{"compound": "BaSrZr₂O₆ (barium strontium zirconium oxide)", "space_group": "Cmmm, #65", "method": "DFT (PBE)", "computed direct gap E_g,dir [eV]": 3.331}
{"compound": "HfSSe", "space_group": "P3m1, #156", "method": "GW (G₀W₀@PBE)", "computed E_gap [eV]": 1.30}
{"compound": "zinc germanium nitride", "space_group": "R3m, #160", "method": "DFT (PBEsol)", "frequency of the lowest Γ-point optical mode (negative values denote imaginary frequencies) [1/cm]": 113.7}
{"compound": "Zr₃GeO₈", "space_group": "C2/m, #12", "method": "PBE+rVV10L", "formation energy [eV per atom]": -2.98}
{"compound": "cubic perovskite SrCoO3", "space_group": "Pm-3m", "method": "DFT (PBE)", "magnetic moment per atom [Bohr magnetons per atom]": 0.48, "measured": "saturation moment per atom = 0.5 μB (cubic perovskite)"}
{"compound": "LaYAl₂O₆ (lanthanum yttrium aluminum oxide)", "space_group": "R32, #155", "system": "+0.8% biaxial strain in the (0001) plane", "method": "DFT (PBEsol)", "volume [Å³/atom]": 10.6}
{"compound": "SrCaZr₂O₆ (strontium calcium zirconium oxide)", "space_group": "P4/mmm, #123", "method": "revPBE", "CBM effective mass [m_0]": 0.52}
{"compound": "intermetallic LaCoAl₄", "space_group": "Pmma, #51", "system": "-2.4% uniaxial strain along [001], other dimensions held", "method": "DFT (PBEsol)", "electronic DOS in a window of about ±0.4 eV centered on the Fermi energy [states/eV per atom]": 0.296, "ΔE vs. the undeformed cell [meV atom⁻¹]": 5.648, "uniaxial stress σ (positive in tension) [GPa]": -4.365}
{"compound": "Pb₃ZrTi₂O₉ (lead zirconium titanium oxide)", "space_group": "Cmm2, #35", "method": "DFT (PBE)", "remark": "without LO-TO splitting", "highest optical phonon frequency at Γ [1/cm]": 751}
{"compound": "RuNi₃Ge₂Si₂", "space_group": "Pm, #6", "system": "-2% biaxial strain in the (001) plane", "method": "DFT (PBE)", "volume [Å³/atom]": 13.2}
{"compound": "rock salt scandium nitride", "space_group": "Fm3̄m, #225", "system": "-1.5% biaxial strain in the (001) plane", "method": "DFT (PBE)", "frequency of the lowest Γ-point optical mode (negative values denote imaginary frequencies) [1/cm]": 251.8}
{"compound": "Zn3CdS2SeTe", "space_group": "Cm", "system": "+1.5% biaxial strain in the (001) plane", "method": "Stillinger-Weber (force field)", "volume [Å³/atom]": 24.4}